Ni3Ru3Mo2 (P-6m2, no. 187), point defect Ag_Ru, 1 of 9 replaced; PBEsol; mean density of states in a window of roughly ±0.4 eV centred on EF 0.826 states/eV per atom
BaNiGe2 (R-3m), (11-20) surface, 8.1 Å film; r2SCAN; mean density of states in a window of roughly ±0.2 eV centred on EF 0.626 states/eV per atom
TaNi4Ga (C2/m), (100) surface, 4.2 Å film; HISS; mean density of states in a window of roughly ±0.2 eV centred on EF 0.335 states/eV per atom
2H-tantalum disulphide, point defect Cd_Ta, 1 of 8 replaced; r²SCAN+D3(BJ); energy of substitution 4.10 eV
Ag3RbK2O6 (P2/m, no. 10); r2SCAN; formation energy per atom -0.81 eV atom⁻¹
In6AsSb5 (C2), neutral Sb vacancy (site 5 of 5), 36-atom cell, from the pure elements; rev-vdW-DF2 (remark: doubtful: it includes the strain energy of another functional's geometry); formation energy 1.95 eV
lanthanum stannate (Fd-3m, no. 227), point defect Sr_La, 1 of 8 replaced; r²SCAN+D3(BJ)-ATM (remark: doubtful: the moment doesn't fit the electron count, so bands are partly filled on this k-mesh); total spin moment per cell 0.685 μ_B; highest spin magnetic moment among all atomic sites 0.077 μ_B
Ti4CuGaN2 (P-6m2), (11-20) surface, 5.9 Å film; HSE06; workfunction 3.16 eV
TaCrGaC (P-3m1), (11-20) surface, 7.5 Å film; HSE06 (remark: doubtful); workfunction 3.88 eV
GaNi2Sc3 (P4/mmm, no. 123), point defect Cu_Ni, 1 of 8 replaced; HISS; mean density of states in a window of roughly ±0.4 eV centred on EF 0.426 states/eV per atom
MoVTa4, thin (110)-oriented layer, about 9 Å thick, with chromium in place of the outermost vanadium; r2SCAN; mean density of states in a window of roughly ±0.2 eV centred on EF 0.906 states/eV per atom
FeCo (R-3m, no. 166); PET-OMat-S (machine-learned potential); volume per atom 11.5 Å^3/atom [observed: FeCo (Pm-3m): volume 11.66 Å³/atom (diffraction)]
Al7P5As2 (Cm, no. 8), point defect V_Al (q = 0) (site 1 of 7), 42 atoms per supercell, pure elements as reference; SevenNet-0+D3(BJ) (machine-learned potential); formation energy 3.12 eV
Ta5Cu4Ge4 (I4/m), (101) surface, 10.3 Å film; r2SCAN; mean density of states in a window of roughly ±0.2 eV centred on EF 0.431 states/eV per atom
Ni3Pt3Ge2Si4 (Pmm2, no. 25), point defect As_Si (site 3 of 4), 1 of 16 replaced; PBEsol; energy of substitution 0.97 eV
PdMgCa (Pnma, no. 62); r2SCAN; cell parameter a 7.308 angstrom; b 4.322 angstrom; c-axis lattice parameter 8.486 angstrom; density 4.233 g/cm^3; avg. NN distance rNN 2.863 angstrom; smallest interatomic separation 2.746 angstrom
AlCu12Ge3 (Im-3m, no. 229); PET-OMAD-S (machine-learned potential); aggregate shear-wave velocity VS 2.108 km/s; Debye temperature from elastic wave velocities 307.4 K
In3Pd13 (Amm2, no. 38), point defect Ga_In (next to 1 In and 11 Pd), 1 of 6 replaced; PBEsol; mean density of states in a window of roughly ±0.4 eV centred on EF 0.858 states/eV per atom
Rh2AsBi(010) slab (P2_1/c, no. 14), film 9.8 angstroms in thickness; r2SCAN; workfunction 4.56 eV
CN (Pnnm, no. 58), point defect B_C, 1 of 16 replaced; r2SCAN; cell parameter a 3.968 angstrom; b 5.296 angstrom; c-axis lattice parameter 2.372 angstrom; average distance from the impurity site to the 4 nearest atoms 1.539 angstrom; per-atom volume change ΔV/V0 1.335 %
InGa5P6 (P-4m2), neutral In-on-P antisite (site 1 of 3), 24-atom cell; HSE06; calculated widest DOS gap near the Fermi level EF 0.538 eV; calculated energy of the lowest unoccupied state relative to the highest occupied state 0.000 eV
silver(II) sulphate (P-1, no. 2), point defect V_O (q = 0) (site 2 of 4), 36-atom simulation cell; HSE06; mean density of states in a window of roughly ±0.4 eV centred on EF 0.234 states/eV per atom
Na6CoSe4 (P63mc), neutral Na vacancy (16-fold site), 44-atom cell; r2SCAN; total spin moment per cell 13 μ_B; highest spin magnetic moment among all atomic sites 2.508 μ_B
CuAgNi6 (P-1, no. 2); PBEsol (remark: doubtful: it relaxed to a cell whose proportions differ from the given one's by over 8%); mean density of states in a window of roughly ±0.4 eV centred on EF 1.362 states/eV per atom; spin polarization near EF -55.23 %; highest spin magnetic moment among all atomic sites 0.558 μ_B
Cu2Y3GdO8 (Amm2, no. 38); PBEsol; formation energy per atom -2.75 eV atom⁻¹
CrSc2F8(110) slab (C2/m, no. 12), film 10.2 angstroms in thickness; HSE06; net magnetic moment μ 0.36 Bohr magnetons per atom
CsRbAuP (Ama2), neutral Cs-on-Rb antisite, 32-atom cell, from the pure elements; HSE06 (remark: doubtful: it includes the strain energy of another functional's geometry); formation energy 0.00 eV
Co6Hf2B (Fm-3m, no. 225); N12; net magnetic moment μ 0.28 Bohr magnetons per atom
Li3LuBr6 (C2), neutral Br vacancy (site 2 of 3), 30-atom cell, from the pure elements; HSE06 (remark: doubtful: it includes the strain energy of another functional's geometry); formation energy 4.16 eV
MoZr2Ge6 (C222, no. 21); LDA (remark: doubtful: it includes the strain energy of another functional's geometry); formation energy per atom -0.49 eV atom⁻¹
TaWCr2 (Fm-3m); r²SCAN+rVV10; mean density of states in a window of roughly ±0.4 eV centred on EF 0.590 states/eV per atom
β-Mn-type Al2Mo3C(001) slab, film 5.1 angstroms in thickness; PBEsol; mean density of states in a window of roughly ±0.2 eV centred on EF 0.825 states/eV per atom